[revTPSS] MgGePAs [R3m]: near-Fermi-level density of states (DOS, window half-width ≈ 0.2 eV) = 0.326 states/eV per atom, average vF = 3.243 10⁵ m/s
[PBEsol] SnGe [I-4m2], at 6 GPa: near-Fermi-level density of states (DOS, window half-width ≈ 0.2 eV) = 0.391 states/eV per atom, average vF = 13.27 10⁵ m/s
[PBE] Heusler MnNi2Si: near-Fermi-level density of states (DOS, window half-width ≈ 0.2 eV) = 0.682 states/eV per atom, average vF = 3.959 10⁵ m/s, degree of spin polarisation around EF = -28.83 %, arithmetic mean of the Voigt and Reuss shear moduli = 24.05 GPa, VRH-averaged elastic modulus E = 69.08 GPa, c11 = 184.1 GPa
[PBE] Cd4SnS3Te2 [I4mm], on the lattice of Pb4SnS3Te2: near-Fermi-level density of states (DOS, window half-width ≈ 0.2 eV) = 0.274 states/eV per atom
[PBEsol] Pt3Zn3Sn2 [Pmm2], +2% biaxial strain in the (010) plane: near-Fermi-level density of states (DOS, window half-width ≈ 0.2 eV) = 0.365 states/eV per atom, average in-plane stress (tensile positive) = 3.107 GPa
[PBE] tetragonal CuMnAs [P4/nmm], +1.5% biaxial strain in the (001) plane: near-Fermi-level density of states (DOS, window half-width ≈ 0.2 eV) = 0.282 states/eV per atom, highest spin moment of any atom = 3.506 μ_B, strain energy Es = 1.957 meV atom⁻¹, average in-plane stress (tensile positive) = 1.685 GPa; vs experiment: CuMnAs (tetragonal Cu2Sb type, P4/nmm): ordered moment = 3.6 μB (film, for Mn, 300 K, neutron diffraction)
[PBE] Ni [Fm-3m]: near-Fermi-level density of states (DOS, window half-width ≈ 0.2 eV) = 1.696 states/eV per atom, average vF = 2.794 10⁵ m/s, degree of spin polarisation around EF = -79.91 %, arithmetic mean of the Voigt and Reuss shear moduli = 94.31 GPa, VRH-averaged elastic modulus E = 243.7 GPa, c11 = 274.1 GPa; vs experiment: shear modulus = 77 GPa (approximate), Young's modulus = 199.5 GPa (fcc), C11 = 248.1 GPa (single crystal, 300 K)
[revPBE] Mo3Si [Pm-3n], on the lattice of Cr3Si: near-Fermi-level density of states (DOS, window half-width ≈ 0.2 eV) = 0.355 states/eV per atom
[PBE+rVV10L] TaMoSe4, isolated sheet, -1.2% biaxial strain in its plane: near-Fermi-level density of states (DOS, window half-width ≈ 0.2 eV) = 0.629 states/eV per atom
[revPBE] TaTi2NiSi4 [Pm] (remark: doubtful: the average over energy may be far from the value at the Fermi level itself, and can even change the other way): near-Fermi-level density of states (DOS, window half-width ≈ 0.2 eV) = 0.508 states/eV per atom
[PBE] Pt2Cu3 [P63/mmc]: near-Fermi-level density of states (DOS, window half-width ≈ 0.2 eV) = 1.004 states/eV per atom
[LDA] ZrTiN2 [R-3m]: near-Fermi-level density of states (DOS, window half-width ≈ 0.2 eV) = 0.406 states/eV per atom, average vF = 6.674 10⁵ m/s
[MS2] CsCl-type AlRu: near-Fermi-level density of states (DOS, window half-width ≈ 0.2 eV) = 0.784 states/eV per atom, average vF = 5.584 10⁵ m/s
[GFN1-xTB (tight binding)] SnSi4C2Ge3 [Cm]: near-Fermi-level density of states (DOS, window half-width ≈ 0.2 eV) = 0.027 states/eV per atom
[PBEsol] Zn [Fmmm]: near-Fermi-level density of states (DOS, window half-width ≈ 0.2 eV) = 0.239 states/eV per atom
[LDA] Hf2ZrTiSi4 [Pm], +1.5% biaxial strain in the (001) plane: near-Fermi-level density of states (DOS, window half-width ≈ 0.2 eV) = 0.283 states/eV per atom
[PBEsol] CdFeOS [R3m], -1.5% uniaxial strain along [0001] (remark: doubtful: the average over energy may be far from the value at the Fermi level itself, and can even change the other way): near-Fermi-level density of states (DOS, window half-width ≈ 0.2 eV) = 0.698 states/eV per atom
[r2SCAN] VWC [Pmn21]: near-Fermi-level density of states (DOS, window half-width ≈ 0.2 eV) = 0.510 states/eV per atom
[PBE] MgLi [Pm-3m], on the lattice of MgAg: near-Fermi-level density of states (DOS, window half-width ≈ 0.2 eV) = 0.401 states/eV per atom, average vF = 9.255 10⁵ m/s, arithmetic mean of the Voigt and Reuss shear moduli = 20.63 GPa, VRH-averaged elastic modulus E = 51.80 GPa, c11 = 48.77 GPa, c12 = 28.56 GPa
[LDA] Ba2OsCdC6 [Fm-3m]: near-Fermi-level density of states (DOS, window half-width ≈ 0.2 eV) = 0.568 states/eV per atom
[PBEsol] HfNbWC3 [P3m1]: near-Fermi-level density of states (DOS, window half-width ≈ 0.2 eV) = 0.347 states/eV per atom
[TPSS] Pd4PtGe [P-6m2]: near-Fermi-level density of states (DOS, window half-width ≈ 0.2 eV) = 0.786 states/eV per atom
[PBE] RuNiGe2 [P4/mmm]: near-Fermi-level density of states (DOS, window half-width ≈ 0.2 eV) = 0.547 states/eV per atom, average vF = 4.033 10⁵ m/s
[r2SCAN+D3(BJ)] GaAlNP [Pm], +2.25% shear strain between [010] and [100]: near-Fermi-level density of states (DOS, window half-width ≈ 0.2 eV) = 0.054 states/eV per atom